Calculated properties

GGA-PBEsol run on layered LiRhO2 (No. 166) finished: average volume per atom = 9.3 Å³ per atom
GGA-PBEsol run on Mn4CoNiCu2Sb4 (No. 121) finished: average volume per atom = 17.0 Å³ per atom
GGA-PBEsol run on Ga2AlAs3 (No. 44) finished: average volume per atom = 23.0 Å³ per atom
r²SCAN run on HfTi2SnO8 (No. 44) finished: average volume per atom = 11.4 Å³ per atom
LDA run on NbMoV8Si6 (No. 121) finished: average volume per atom = 13.0 Å³ per atom
r²SCAN run on TiGe2O6 (No. 15) finished: average volume per atom = 12.9 Å³ per atom
GGA-PBEsol run on AlSi2 (No. 166) finished: average volume per atom = 17.3 Å³ per atom
GGA-PBEsol run on NaZnAs (P4/nmm) finished: average volume per atom = 19.9 Å³ per atom
PET-OMat-S+D3(BJ) (machine-learned potential) run on CdHg2S3 (No. 36) finished: average volume per atom = 25.7 Å³ per atom
GGA-PBE run on Al (Fm-3m) finished: average volume per atom = 16.5 Å³ per atom [measured: volume = 16.41 Å³/atom (diffraction)]
PET-OMat-S (machine-learned potential) run on Heusler MnNi2Al finished: average volume per atom = 12.0 Å³ per atom
MACE-MPA-0 (machine-learned potential) run on TiMoN2 (P-6m2) finished: average volume per atom = 11.2 Å³ per atom
PET-OMat-S (machine-learned potential) run on Se3S (No. 229) finished: average volume per atom = 21.3 Å³ per atom
PET-OMat-S (machine-learned potential) run on rock salt indium(III) nitride (No. 225) finished: average volume per atom = 13.1 Å³ per atom [measured: InN (P63mc): volume = 15.39 Å³/atom (diffraction)]
PBE+D3(BJ) run on WMoS2Se2 (No. 8) finished: average volume per atom = 18.4 Å³ per atom
GGA-PBE run on TaSiC2 (No. 160) finished: average volume per atom = 12.4 Å³ per atom
PET-OMAD-S (machine-learned potential) run on SnSi2 (No. 8) finished: average volume per atom = 24.3 Å³ per atom
GGA-PBE run on MgMn6Al3As3 (No. 187) finished: average volume per atom = 14.4 Å³ per atom
GGA-PBE run on Mn2ZrSnO6 (R3) (remark: not the ground state) finished: average volume per atom = 12.3 Å³ per atom
rVV10 run on V2MoO8 (Cm) finished: average volume per atom = 13.5 Å³ per atom [measured: V2MoO8 (Cmm2): volume = 13.18 Å³/atom (diffraction)]
SevenNet-0 (machine-learned potential) run on Hf4C3N (No. 221) finished: average volume per atom = 12.3 Å³ per atom
PET-OMat-S (machine-learned potential) run on Co2Pt3CuAl6 (No. 25) finished: average volume per atom = 13.5 Å³ per atom
GGA-PBE run on ZnInAlO4 (No. 74) finished: average volume per atom = 11.5 Å³ per atom
r²SCAN run on Sc3InAl2N6 (Cm) finished: average volume per atom = 10.6 Å³ per atom
GGA-PBE run on Cd3Hg3S3TeSe2 (No. 157) finished: average volume per atom = 29.2 Å³ per atom
SevenNet-0 (machine-learned potential) run on MgZnO2 (No. 141) finished: average volume per atom = 9.9 Å³ per atom
GGA-PBE run on K4Sb3 (Cmcm) finished: average volume per atom = 41.5 Å³ per atom
SevenNet-0 (machine-learned potential) run on Te4TiGeO12 (P-1) finished: average volume per atom = 16.5 Å³ per atom
GGA-PBEsol run on barium hafnium sulfide (No. 156) finished: average volume per atom = 24.4 Å³ per atom
PBE+D3(BJ) run on TeSe11 (No. 5) finished: average volume per atom = 25.0 Å³ per atom
r²SCAN run on B3 aluminium phosphide finished: average volume per atom = 20.5 Å³ per atom
LDA run on BaZn2As2 (No. 62) finished: average volume per atom = 21.7 Å³ per atom [measured: volume = 23.19 Å³/atom (diffraction)]